Calculated properties

Within r2SCAN+D3(BJ), Hf2TiS5Se (Cm, monoclinic) (uniaxial [100] strain of +4.5%) is found to have an a of 13.83 angstrom, a b of 3.577 angstrom, a unit-cell parameter c of 8.511 angstrom, a crystal density of 5.300 g/cm^3, a mean distance to the closest neighbouring atom of 2.496 angstrom and a distance from selenium to the closest atom in its first coordination shell of 2.581 angstrom. ZrTi2SnS8 (P2/m, monoclinic) ((001)-plane biaxial strain: +0.75%) was studied in r2SCAN+D3(BJ), where its a equals 6.192 angstrom, its b equals 3.572 angstrom, its unit-cell parameter c equals 11.58 angstrom, its crystal density equals 3.645 g/cm^3, its mean distance to the closest neighbouring atom equals 2.496 angstrom and its distance from zirconium to the closest atom in its first coordination shell equals 2.539 angstrom. Ba2CuO2F (R-3m) was studied in r2SCAN meta-GGA, where its a equals 4.224 angstrom, its unit-cell parameter c equals 25.07 angstrom, its crystal density equals 5.006 g/cm^3, its mean distance to the closest neighbouring atom equals 2.235 angstrom, its distance from copper to the closest atom in its first coordination shell equals 1.790 angstrom and its maximum first-shell Cu–neighbour separation r_max equals 1.790 angstrom. Rb2Mg2H4ClF (I4/mmm, tetragonal) was studied in r2SCAN meta-GGA, where its a equals 5.974 angstrom, its unit-cell parameter c equals 9.023 angstrom, its crystal density equals 2.867 g/cm^3 and its mean distance to the closest neighbouring atom equals 2.307 angstrom. CaAu2Ag2 (I4/mmm, tetragonal) was studied in r2SCAN meta-GGA, where its a equals 3.994 angstrom, its unit-cell parameter c equals 13.35 angstrom, its crystal density equals 10.13 g/cm^3 and its mean distance to the closest neighbouring atom equals 2.830 angstrom. Within r2SCAN meta-GGA, V2Ru5Ir (Amm2, orthorhombic) is found to have an a of 4.240 angstrom, a b of 5.414 angstrom, a unit-cell parameter c of 9.402 angstrom, a crystal density of 12.30 g/cm^3 and a mean distance to the closest neighbouring atom of 2.618 angstrom. ZrPt2Ni (P4/mmm, tetragonal) was studied in r2SCAN meta-GGA, where its a equals 3.951 angstrom, its unit-cell parameter c equals 3.902 angstrom, its crystal density equals 14.72 g/cm^3 and its mean distance to the closest neighbouring atom equals 2.777 angstrom. Zr3CuAu2Ga3Sn3 (P-1, triclinic) ((010)-plane biaxial strain: -2%) was studied in r2SCAN meta-GGA, where its a equals 5.719 angstrom, its b equals 6.149 angstrom, its unit-cell parameter c equals 7.162 angstrom, its crystal density equals 9.694 g/cm^3, its mean distance to the closest neighbouring atom equals 2.836 angstrom and its distance from gold to the closest atom in its first coordination shell equals 2.850 angstrom. Within r2SCAN meta-GGA, BaPb3S4 (Cmmm, orthorhombic) is found to have an a of 8.615 angstrom, a b of 12.17 angstrom, a unit-cell parameter c of 4.310 angstrom, a crystal density of 6.520 g/cm^3 and a mean distance to the closest neighbouring atom of 3.017 angstrom. PbSnSSe (P2/m) (-1% uniaxial strain along [100]) was studied in r2SCAN meta-GGA, where its a equals 7.275 angstrom, its b equals 4.250 angstrom, its unit-cell parameter c equals 7.388 angstrom, its crystal density equals 6.739 g/cm^3, its mean distance to the closest neighbouring atom equals 2.976 angstrom and its distance from tin to the closest atom in its first coordination shell equals 2.957 angstrom. B3N2P (I-4m2) (-2.4% uniaxial strain along [110]) was studied in r2SCAN meta-GGA, where its a equals 2.758 angstrom, its unit-cell parameter c equals 11.93 angstrom, its crystal density equals 3.349 g/cm^3, its mean distance to the closest neighbouring atom equals 1.667 angstrom, its distance from boron to the closest atom in its first coordination shell equals 1.627 angstrom and its maximum first-shell B–neighbour separation r_max equals 1.632 angstrom. VRuIrGa (F-43m, cubic) was studied in r2SCAN meta-GGA, where its a equals 6.013 angstrom, its crystal density equals 12.64 g/cm^3, its mean distance to the closest neighbouring atom equals 2.604 angstrom, its distance from vanadium to the closest atom in its first coordination shell equals 2.604 angstrom and its maximum first-shell V–neighbour separation r_max equals 2.604 angstrom. Within r2SCAN meta-GGA, Y10PN (P2/m, monoclinic) is found to have an a of 6.409 angstrom, a b of 3.642 angstrom, a unit-cell parameter c of 15.21 angstrom, a crystal density of 4.417 g/cm^3, a mean distance to the closest neighbouring atom of 3.043 angstrom and a ∠(a, c) of the conventional cell of 98.55 degrees. Within r2SCAN meta-GGA, GaN (R3m) (-0.8% biaxial strain in the (0001) plane) is found to have an a of 3.156 angstrom, a unit-cell parameter c of 39.06 angstrom, a crystal density of 6.190 g/cm^3, a mean distance to the closest neighbouring atom of 1.937 angstrom, a distance from gallium to the closest atom in its first coordination shell of 1.936 angstrom and a maximum first-shell Ga–neighbour separation r_max of 1.948 angstrom. In experiments on unstrained GaN (hexagonal, P63mc), the density is 6.1 g/cm³ (293 K). Within r2SCAN meta-GGA, Hf4RhIn (P4/mmm) (-2.4% biaxial strain in the (001) plane) is found to have an a of 3.174 angstrom, a unit-cell parameter c of 12.06 angstrom, a crystal density of 12.73 g/cm^3, a mean distance to the closest neighbouring atom of 2.959 angstrom, a distance from hafnium to the closest atom in its first coordination shell of 2.809 angstrom and a maximum first-shell Hf–neighbour separation r_max of 3.379 angstrom. Within r2SCAN meta-GGA, CsK3AuCl3 (Pm-3m, cubic) ((111)-plane biaxial strain: -1.5%) is found to have an a of 6.601 angstrom, a crystal density of 3.197 g/cm^3, a mean distance to the closest neighbouring atom of 3.301 angstrom, a distance from chlorine to the closest atom in its first coordination shell of 3.301 angstrom, a maximum first-shell Cl–neighbour separation r_max of 3.301 angstrom and a lattice strain Δd/d0 of the (111) planes of 1.738 %. WC-type molybdenum monocarbide ((0001)-plane biaxial strain: -2%) was studied in r2SCAN meta-GGA, where its a equals 2.853 angstrom, its unit-cell parameter c equals 2.840 angstrom, its crystal density equals 8.955 g/cm^3, its mean distance to the closest neighbouring atom equals 2.175 angstrom, its distance from carbon to the closest atom in its first coordination shell equals 2.175 angstrom and its maximum first-shell C–neighbour separation r_max equals 2.175 angstrom. In the lab, unstrained MoC (WC type, P-6m2) shows a density of 8.774 g/cm³ (298 K, theoretical, from lattice constants). In the lab, unstrained MoC (simple hexagonal, P-6m2) shows a = 2.9, c = 2.81 Å. Ca5VO6 (C2/m) (+2% uniaxial strain along [010]) was studied in HSE06 hybrid DFT (remark: not the ground state), where its a equals 5.747 angstrom, its b equals 10.20 angstrom, its unit-cell parameter c equals 5.737 angstrom, its crystal density equals 3.641 g/cm^3, its mean distance to the closest neighbouring atom equals 2.312 angstrom and its distance from vanadium to the closest atom in its first coordination shell equals 2.263 angstrom. TiGaSi (Cmcm, orthorhombic) ((001)-plane biaxial strain: -2.4%) was studied in r2SCAN meta-GGA, where its a equals 3.558 angstrom, its b equals 13.27 angstrom, its unit-cell parameter c equals 3.669 angstrom, its crystal density equals 5.587 g/cm^3, its mean distance to the closest neighbouring atom equals 2.539 angstrom and its distance from gallium to the closest atom in its first coordination shell equals 2.558 angstrom. In7NP6 (R3m, rhombohedral) was studied in r2SCAN meta-GGA, where its a equals 4.092 angstrom, its unit-cell parameter c equals 70.22 angstrom, its crystal density equals 4.909 g/cm^3 and its mean distance to the closest neighbouring atom equals 2.470 angstrom. Hf2TiCoV4Ge4 (Amm2, orthorhombic) (at 15 GPa) was studied in r2SCAN meta-GGA, where its a equals 5.003 angstrom, its b equals 5.004 angstrom, its unit-cell parameter c equals 13.69 angstrom, its crystal density equals 9.286 g/cm^3, its mean distance to the closest neighbouring atom equals 2.519 angstrom and its distance from hafnium to the closest atom in its first coordination shell equals 2.553 angstrom. RbMgBi (P4/nmm) (-0.75% biaxial strain in the (110) plane) was studied in HSE06 hybrid DFT, where its a equals 4.967 angstrom, its unit-cell parameter c equals 8.674 angstrom, its crystal density equals 4.948 g/cm^3, its mean distance to the closest neighbouring atom equals 3.247 angstrom, its distance from rubidium to the closest atom in its first coordination shell equals 3.742 angstrom and its maximum first-shell Rb–neighbour separation r_max equals 3.966 angstrom. Within GGA-PBEsol, MnFe2Si (Fm-3m) is found to have an a of 5.520 angstrom, a crystal density of 7.691 g/cm^3 and a mean distance to the closest neighbouring atom of 2.390 angstrom. As measured, it has a = 5.663 Å (L2_1 full Heusler, 300 K, powder XRD). Within r2SCAN meta-GGA, SrCaYAgSe4 (P2/m, monoclinic) ((001)-plane biaxial strain: -0.8%) is found to have an a of 7.150 angstrom, a b of 4.176 angstrom, a unit-cell parameter c of 7.404 angstrom, a crystal density of 5.093 g/cm^3, a mean distance to the closest neighbouring atom of 2.908 angstrom and a distance from selenium to the closest atom in its first coordination shell of 2.853 angstrom.